DFT results

* 4H-ZnS [P6₃mc], started as P63mc (form 2): MACE-MPA-0 (machine-learned potential) mean atomic volume 20.2 Å^3/atom; vs experimental value: volume 19.81 Å³/atom (4-layer polytype, diffraction)
* InAlP₂ [R3m], -2.4% uniaxial strain along [11-20]: DFT-r2SCAN mean atomic volume 22.8 Å^3/atom
* TaNbP₂ [P-6m2]: RPBE mean atomic volume 16.2 Å^3/atom
* Ta₃NbC₄ [R-3m]: PET-MAD-S 1.6 (machine-learned potential) stiffness matrix element C44 197.7 GPa
* MoFeNi₂ [Pmmm], +2% biaxial strain in the (001) plane: MACE-MPA-0 (machine-learned potential) strain energy per atom 10.95 meV atom⁻¹, average in-plane stress (tensile positive) 7.039 GPa
* Cd₂SnZnO₄ [Amm2], at 2 GPa: PBE+D3(BJ) mean atomic volume 13.6 Å^3/atom
* Ga₄Al₂As₅Sb [Pm]: DFT-PBEsol heat of formation -0.29 eV per atom
* Al, -1% uniaxial strain along [111]: DFT-PBE DOS within ~0.2 eV of E_F 0.392 states/eV per atom, average v_F 15.00 10⁵ m/s, strain energy per atom 0.355 meV atom⁻¹, σ (uniaxial, tension positive) -0.956 GPa
* In₂AsSb [P-4m2]: revPBE (remark: doubtful) stiffness matrix element C44 27.28 GPa, Poisson's ratio (Voigt–Reuss–Hill average) 0.275, Vickers hardness (empirical model) 3.159 GPa, longitudinal sound speed in the polycrystalline material 3.574 km s⁻¹, polycrystalline shear wave velocity 1.990 km s⁻¹, Debye temperature (elastic) 204.6 K
* SbGa3N2P2 [Pm], at 20 GPa: SevenNet-l3i5 (machine-learned potential) mean atomic volume 13.0 Å^3/atom
* Ti3NbCo12 [Cmmm], -2.25% biaxial strain in the (010) plane: DFT-PBE DOS within ~0.4 eV of E_F 1.148 states/eV per atom
* L10 CoNi [P4/mmm]: DFT-r2SCAN mean atomic volume 10.6 Å^3/atom
* Si₂SnGe [P-4m2]: DFT-PBEsol mean atomic volume 24.0 Å^3/atom
* cubic BaF₂ [Fm-3m], -0.8% uniaxial strain along [111]: rSCAN calculated direct band gap 7.341 eV; vs experimental value: unstrained BaF2 (Fm-3m): smallest direct gap 11.0 eV (far-UV reflectance)
* Ba₂ZrTiO₆ [P4/mmm], +2% biaxial strain in the (001) plane, other dimensions held: DFT-PBE electron band mass 0.69 m₀
* TaVS₅ [Pm], at 6 GPa: SCAN net spin moment 0.01 Bohr magnetons per atom